{"formula": "SnCdNa2S4", "sg": "No. 31", "xc": "HSE06", "computed direct gap Eg^dir [eV]": 2.77, "computed energy gap including spin-orbit interaction [eV]": 2.77, "D_calc [g/cc]": 3.10, "E_hull (compound itself excluded from the hull) [meV/atom]": 6}
{"formula": "MgKSbTe3", "sg": "No. 11", "xc": "HSE06", "computed direct gap Eg^dir [eV]": 1.78}
{"formula": "BeSiAsP", "sg": "No. 9", "xc": "HSE06", "computed direct gap Eg^dir [eV]": 1.69, "computed energy gap including spin-orbit interaction [eV]": 1.64, "D_calc [g/cc]": 3.36, "E_hull (compound itself excluded from the hull) [meV/atom]": 4}
{"formula": "SnGe2O6", "sg": "No. 15", "xc": "HSE06", "computed direct gap Eg^dir [eV]": 4.36, "computed energy gap including spin-orbit interaction [eV]": 4.30, "D_calc [g/cc]": 4.95, "E_hull (compound itself excluded from the hull) [meV/atom]": 48}
{"formula": "Ba2OSe", "sg": "No. 129", "xc": "HSE06", "computed direct gap Eg^dir [eV]": 3.03, "computed energy gap including spin-orbit interaction [eV]": 2.92}
{"formula": "zinc-blende GaP", "sg": "F-43m", "xc": "HSE06+D3", "computed direct gap Eg^dir [eV]": 3.03, "computed energy gap including spin-orbit interaction [eV]": 2.18, "D_calc [g/cc]": 4.24, "E_hull (compound itself excluded from the hull) [meV/atom]": -406, "expt.": "smallest direct gap 2.88 eV, band gap 2.3 eV (p-type), density 4130 kg/m³ (cubic -43m)"}
{"formula": "rock-salt rubidium iodide", "sg": "No. 225", "xc": "HSE06", "computed direct gap Eg^dir [eV]": 4.91, "computed energy gap including spin-orbit interaction [eV]": 4.57, "expt.": "band gap 6.1 eV (rocksalt)"}
{"formula": "Zr2Li6O7", "sg": "No. 15", "xc": "HSE06", "computed direct gap Eg^dir [eV]": 5.74}